Calculated properties

Q: What does PBE+U give for Mn4CrB3O10 (space group Cm)?
A: The energy of formation is -2.40 eV per atom.

Task: estimate the LDA result for orthorhombic Cu1 F4 Zn1 (space group Cmmm, no. 65).
Answer: energy of formation -2.06 eV per atom

Task: estimate the PBE result for trigonal As8 Fe1 Mo1 (space group P-31c, no. 163).
Answer: largest spin moment on one atom 0.000 μB

Task: estimate the PET-OMat-S (machine-learned potential) result for monoclinic C3 Ta1 Ti1 W1 (space group C2/c, no. 15).
Answer: volume 10.6 Å³ per atom

Task: estimate the LDA result for hexagonal ordered W0.5Mo0.5Se2 (space group P-6m2, no. 187) ((0001) plane strained biaxially by +2.4%).
Answer: volume 20.1 Å³ per atom

Q: What does SevenNet-l3i5 (machine-learned potential) give for B11 TiCu (uniaxially strained by +1.6% along [100])?
A: The energy relative to the unstrained cell is 0.658 meV/atom and the uniaxial stress, positive in tension is 0.923 GPa.

Task: estimate the PBE result for HfWZr2S8 (space group C2/m).
Answer: volume 22.1 Å³ per atom

Task: estimate the PBE result for K2TaVO6 (space group P4/mmm) (at 10 GPa).
Answer: volume 11.7 Å³ per atom

Q: What does PBE give for monoclinic ordered HgS0.5Te0.5 (space group Cm, no. 8)?
A: The energy of formation is -0.11 eV per atom.

Task: estimate the PBEsol result for monoclinic Al2 Co1 Cu1 (space group P2/m, no. 10).
Answer: mean distance from the Co site to its 12 nearest neighbours 2.610 Å

Task: estimate the r2SCAN result for a freestanding sheet of Re1 S4 V1 (+2% equibiaxial in-plane strain).
Answer: ionization potential 5.71 eV

Task: estimate the MACE-MPA-0 (machine-learned potential) result for trigonal ordered Mg0.25Cd0.75Te (space group P3m1, no. 156) (uniaxially strained by +2% along [11-20]).
Answer: volume 36.6 Å³ per atom

Q: What does PBE give for GeSiCSn (space group P3m1)?
A: The density of states within about 0.2 eV of the Fermi level is 0.064 states/eV per atom.

Task: estimate the r2SCAN result for rhombohedral B3 Ga3 Y1 (space group R3m, no. 160) (remark: doubtful: it includes the strain energy of another functional's geometry).
Answer: energy of formation 0.15 eV per atom

Task: estimate the PBE result for tetragonal Ba1 O6 Ru1 Sr1 Ti1 (space group P4/nmm, no. 129).
Answer: volume 12.6 Å³ per atom

Task: estimate the PBEsol result for monoclinic ordered ZnS0.5Se0.5 (space group Cm, no. 8) ((100) plane strained biaxially by +1%).
Answer: hole mass (harmonic mean over directions) 0.285 m_e, energy relative to the unstrained cell 1.835 meV/atom and mean in-plane stress, positive in tension 1.404 GPa

Task: estimate the HSE06@PBE result for orthorhombic Cl1 F1 Rb2 (space group Pma2, no. 28) (uniaxially strained by -1.5% along [100]).
Answer: calculated smallest direct gap 6.192 eV

Q: What does MACE-MPA-0 (machine-learned potential) give for CuFePt2F12 (space group P-1)?
A: The bulk modulus is 35 GPa.

Q: What does PET-OMat-S (machine-learned potential) give for tetragonal As1 B2 Sb1 (space group P-4m2, no. 115)?
A: The volume is 16.2 Å³ per atom.

Q: What does PBE give for 2H-silicon carbide?
A: The volume is 10.5 Å³ per atom.
When it is measured, the volume is 10.34 Å³/atom (diffraction).

Task: estimate the LDA result for petedunnite (CaZnSi2O6) (space group C2/c, no. 15).
Answer: lowest optical phonon at the zone centre (negative if imaginary) 111.4 cm⁻¹, mean electronic relative permittivity 3.303 and long-wavelength refractive index (mean over directions) 1.817
When it is measured, the refractive index is 1.72 (powder, at 589 nm, middle principal value, optical microscopy).

Q: What does PBEsol give for rhombohedral BTO (space group R3m, no. 160) ((0001) plane strained biaxially by -3%) (remark: doubtful)?
A: The energy relative to the unstrained cell is 26.92 meV/atom.

Q: What does PBE give for orthorhombic Au1 Sb1 Sn8 (space group C222, no. 21) ((001) plane strained biaxially by -0.75%)?
A: The density of states within about 0.2 eV of the Fermi level is 0.504 states/eV per atom, the energy relative to the unstrained cell is 0.631 meV/atom and the mean in-plane stress, positive in tension is -0.468 GPa.

Task: estimate the PBE+U result for orthorhombic Bi1 O8 Sb1 V2 (space group Imm2, no. 44).
Answer: largest spin moment on one atom 1.170 μB